hexagonal Y3Ni2Ag3 (#189) was studied in r²SCAN, where its energy of formation equals -0.3 eV/atom. In the lab, unstrained SiC (4H, P63mc) shows a hole mass of 1 m_e (300 K). Within PBEsol, trigonal SiC (#156) (applied [11-20]–[0001] shear of +1.5%) is found to have a hole mass (harmonic mean over directions) of 0.618 m_e, a median energy of the optical transitions of 7.179 eV, an energy relative to the unstrained cell of 1.150 meV/atom and a shear stress of 2.375 GPa. CoNiAl3 (Imm2) (+1% biaxial strain in the (100) plane) was studied in r²SCAN, where its calculated band gap equals 0.0 eV. Within PBEsol, rhombohedral Sn5STe4 (#160) (biaxial ε∥ = +2%, (11-20) plane) is found to have a volume of 30 Å³/atom. orthorhombic Ti2NbCo4Ge4 (#71) was studied in r²SCAN, where its lattice constant a equals 3.690 Å, its lattice constant b equals 6.500 Å, its lattice constant c equals 12.40 Å, its density equals 7.980 g/cm³, its mean distance to the nearest neighbour equals 2.402 Å and its shortest distance from Ti to its first shell of neighbours equals 2.672 Å. Within PBEsol, tetragonal Cu2InGaS4 (#121) (pressure: 6 GPa) is found to have a mean electron mass of 0.10 m_e. Within PBEsol, cubic Be5Fe (#216) (uniaxial [001] strain of +3%, laterally clamped) is found to have a mean distance to the nearest neighbour of 2.161 Å, a shortest distance from Be to its first shell of neighbours of 2.038 Å and a longest distance from Be to its first shell of neighbours of 2.533 Å. Within r²SCAN, orthorhombic Mg2Hg3SeTe4 (#71) is found to have a density of states within about 0.2 eV of the Fermi level of 0.333 states/eV per atom. Within PET-MAD-S 1.6 (machine-learned potential), tetragonal Sr2RuS4 (#139) (pressure: 1 GPa) is found to have a volume of 23 Å³/atom. Within PBEsol, monoclinic CaCd2S3 (#12) is found to have a mean electron mass of 0.42 m_e. In the lab, ZrTe5 (Cmcm) shows a = 3.987, b = 14.53, c = 13.724 Å (on the paper's own axes) and a density of 6.102 g/cm³ (X-ray lattice constants). Within r2SCAN+D3(BJ), orthorhombic ZrTe5 (#63) is found to have a lattice constant a of 4.016 Å, a lattice constant b of 14.74 Å, a lattice constant c of 13.68 Å, a density of 5.981 g/cm³, a mean distance to the nearest neighbour of 2.885 Å and a shortest distance from Te to its first shell of neighbours of 2.757 Å. Within r2SCAN+D3(BJ), triclinic C16H8N2 (#2) (pressure: 3 GPa) is found to have a calculated smallest direct gap of 1.330 eV. tetragonal RbCaCl3 (#127) was studied in PET-OMAD-S (machine-learned potential), where its volume equals 29 Å³/atom. tetragonal CsKCa2Sb2 (#99) was studied in PBEsol, where its refractive index at 193 nm equals 0.904, its extinction coefficient at 193 nm equals 1.109 and its long-wavelength refractive index (mean over directions) equals 2.527. rhombohedral Cd3Al2S5Se (#146) was studied in r2SCANh, where its calculated smallest direct gap equals 3.063 eV. Within r²SCAN, orthorhombic Sc2AgZn (#51) (biaxial ε∥ = +1.5%, (001) plane) is found to have a density of states within about 0.2 eV of the Fermi level of 0.739 states/eV per atom, an energy relative to the unstrained cell of 4.296 meV/atom and a mean in-plane stress, positive in tension of 2.316 GPa. tetragonal ScSiGeTaO8 (#119) was studied in LDA, where its calculated smallest direct gap equals 4.055 eV. rhombohedral PbSrNBr (#160) was studied in rev-vdW-DF2, where its volume equals 24 Å³/atom. Within r²SCAN, Cd2Zn5S7 (R3m) is found to have a mean electron mass of 0.19 m_e. orthorhombic KRbMnF5 (#47) was studied in PBEsol, where its net moment equals 0.5 μB/atom. Within PBEsol+D3(BJ), GaAl4N2As3 (I-4m2) (remark: doubtful) is found to have a hole mass (harmonic mean over directions) of 0.423 m_e. When YbFeO3 (Pnma) is measured, the saturation moment per atom is 0.009 μB (orthoferrite, in a saturating field, weak ferromagnetic moment of canted antiferromagnet). orthorhombic YbFeO3 (Pnma) was studied in BEEF-vdW (remark: 4f moments left out), where its net moment equals 0.5 μB/atom. Within rev-vdW-DF2, ScSiSe3 (Cmc21) is found to have an energy of formation of -0.9 eV/atom. Measurements on AuSn2 (Pbca) find a volume of 23.88 Å³/atom (diffraction). AuSn2 (Pbca) was studied in MACE-MPA-0 (machine-learned potential), where its volume equals 25 Å³/atom.